First-principles data

Q: What does r2SCAN+SOC give for Pt3Fe8Mn (space group Cmmm, orthorhombic) (remark: not the ground state)?
A: The DOS within ~0.4 eV of E_F is 0.786 states/eV per atom, the largest atomic spin magnetic moment is 3.658 Bohr magnetons and the maximum absolute site-resolved orbital moment m_orb is 0.086 Bohr magnetons.

Q: What does r²SCAN give for TiCdTeO6(11-20) (space group P312, trigonal) (7.7 Å thin film)?
A: The ionisation energy is 7.67 eV.

Q: What does r²SCAN give for Ca5MgTe6 (space group C2/m)?
A: The volume per atom is 31.6 Å³ per atom.

Q: What does r²SCAN give for Co2GaSn3 (space group Fmm2)?
A: The DOS within ~0.4 eV of E_F is 0.625 states/eV per atom.

Task: estimate the r²SCAN result for Ga5Cu2Ba(010) (space group Immm, orthorhombic) (7.1 Å thin film).
Answer: DOS within ~0.2 eV of E_F 0.320 states/eV per atom

Q: What does LDA give for platinum at the nickel position in NiRh5Ta2 (space group Pbam, orthorhombic) (substitution level 1/4) (remark: doubtful: it includes the strain energy of another functional's geometry)?
A: The substitutional energy is -0.65 eV.

Task: estimate the r²SCAN result for bismuth at the germanium position (site 7 of 7) in SnSi6Ge7 (space group Cm, monoclinic) (substitution level 1/21) (remark: doubtful).
Answer: substitutional energy 1.70 eV

Q: What does AM05 give for YLaAsSb(11-20) (space group R3m, rhombohedral) (8.6 Å thin film)?
A: The work function is 3.36 eV.

Task: estimate the vdW-DF-C09 result for PdScP(010) (space group Pnma, orthorhombic) (7.6 Å thin film) (remark: doubtful: it includes the strain energy of another functional's geometry).
Answer: specific surface energy 2.11 J m⁻²

Task: estimate the PBEsol result for Cr2Ti2C3N (space group R-3m, rhombohedral).
Answer: DOS within ~0.4 eV of E_F 0.528 states/eV per atom

Task: estimate the HSE06 result for CuRh2W(100) (space group I4/mmm, tetragonal) (5.8 Å thin film) (remark: doubtful: it includes the strain energy of another functional's geometry).
Answer: specific surface energy 2.86 J m⁻²

Q: What does PBEsol give for Pb2CaTe3(010) (space group Immm, orthorhombic) (16.0 Å thin film)?
A: The ionisation energy is 4.50 eV.

Q: What does r²SCAN give for tin at the aluminum position in AlMg3Ba2 (space group R-3m, rhombohedral) (substitution level 1/4)?
A: The unit-cell parameter a is 6.410 Å, the lattice parameter c is 15.99 Å, the mean dopant-site bond length (CN = 6) is 3.299 Å and the ΔV/V (per-atom volumes) is 0.407 %.

Q: What does PBEsol give for Co2Pd2Ni (space group R3m)?
A: The unit-cell parameter a is 2.605 Å, the lattice parameter c is 31.33 Å, the calculated density is 10.53 g/cm³, the mean nearest-neighbour distance is 2.497 Å and the smallest interatomic separation is 2.419 Å.

Q: What does r2SCAN+D3(BJ) give for InSbTe3 (space group Pnma)?
A: The harmonic mean of the directional hole effective masses is 0.429 m_0.

Q: What does r2SCAN+D3(BJ)-ATM give for a neutral missing sulfur atom (site 1 of 3) in a sheet of Bi5SbS3Te6 (30-atom supercell) (remark: doubtful: the cells may differ in a second way, such as a distortion that only some of them made, so their differences needn't come from the stated change)?
A: The ionisation energy is 5.03 eV.

Q: What does SevenNet-l3i5 (machine-learned potential) give for Al11Cu (space group C2/m, monoclinic)?
A: The VRH shear modulus G is 18.06 GPa, the polycrystalline Young's modulus (Hill) is 50.11 GPa, the ν_H is 0.387, the longitudinal acoustic velocity (polycrystalline average) is 5.620 km s⁻¹, the transverse sound velocity v_t of the polycrystalline aggregate is 2.409 km s⁻¹ and the Debye temperature from elastic constants is 321.5 K.

Q: What does MVS give for scheelite-type UGeO4?
A: The net magnetic moment μ is 0.33 μ_B/atom.

Task: estimate the PBEsol result for InAg2Y3(110) (space group P4/mmm, tetragonal) (10.2 Å thin film).
Answer: work function 3.49 eV

Task: estimate the N12 result for AlCdSbS(11-20) (space group R3m, rhombohedral) (4.3 Å thin film) (remark: doubtful: it includes the strain energy of another functional's geometry).
Answer: specific surface energy 0.30 J m⁻²

Q: What does PET-MAD-S 1.6 (machine-learned potential) give for Bi2Pd4InSb (space group Imm2, orthorhombic)?
A: The volume per atom is 21.5 Å³ per atom.

Task: estimate the PET-MAD-S 1.6 (machine-learned potential) result for neutral nitrogen at an interstitial site in Zn2CaSr3 (space group P4/mmm, tetragonal) (supercell size: 24 atoms, reference: pure elements).
Answer: defect formation energy -2.03 eV

Q: What does HISS give for a sheet of TiTe (space group P4/nmm) (1 layer)?
A: The calculated energy gap is 0.00 eV.

Task: estimate the PBEsol result for ZnBaSi(11-20) (space group P63/mmc, hexagonal) (6.4 Å thin film).
Answer: work function 3.28 eV

Q: What does PBEsol+DMFT give for a slab model of the (010) surface of FeSr2BaO5 (~12 Å thick, indexed on the ordered crystal's axes)?
A: The largest screened d-shell local moment in the paramagnetic phase is 4.451 Bohr magnetons and the instantaneous d-shell moment (maximum over sites) is 4.510 Bohr magnetons.

In the lab, undoped CuScO2 (3-layer polytype, R-3m) shows an optical gap of 3.88 eV (powder, UV-vis absorption spectra).
Task: estimate the HISS result for gadolinium at the scandium position in rhombohedral CuScO2 (substitution level 1/7) (remark: doubtful: the k-points may have missed a band edge, or a crossing of bands).
Answer: calculated largest E_g near the Fermi energy 4.280 eV and calculated E_gap (HOMO-LUMO) 4.280 eV

Task: estimate the PBE0@PBE result for the (11-20) surface of Ba2TlPCl2 (space group P-6m2) (8.9 Å film).
Answer: calculated min. direct gap 1.904 eV

Task: estimate the vdW-DF2 result for RuY2F2 (space group I4/mmm, tetragonal).
Answer: calculated energy gap 0.00 eV

Q: What does PBEsol give for phosphorus at the selenium position (site 2 of 3) in SnPb3SSe3 (space group Pmm2, orthorhombic) (substitution level 1/12) (remark: doubtful)?
A: The substitutional energy is 1.20 eV.

Task: estimate the PBEsol result for Zn2MgS2Se(010) (space group Imm2, orthorhombic) (11.8 Å thin film).
Answer: ionisation energy 5.94 eV

Task: estimate the r²SCAN result for Ni3La2Si2 (space group C2/m, monoclinic).
Answer: DOS within ~0.2 eV of E_F 0.682 states/eV per atom

Task: estimate the HISS result for Ag2SrTe2(11-20) (space group P-3m1, trigonal) (9.3 Å thin film).
Answer: ionisation energy 5.10 eV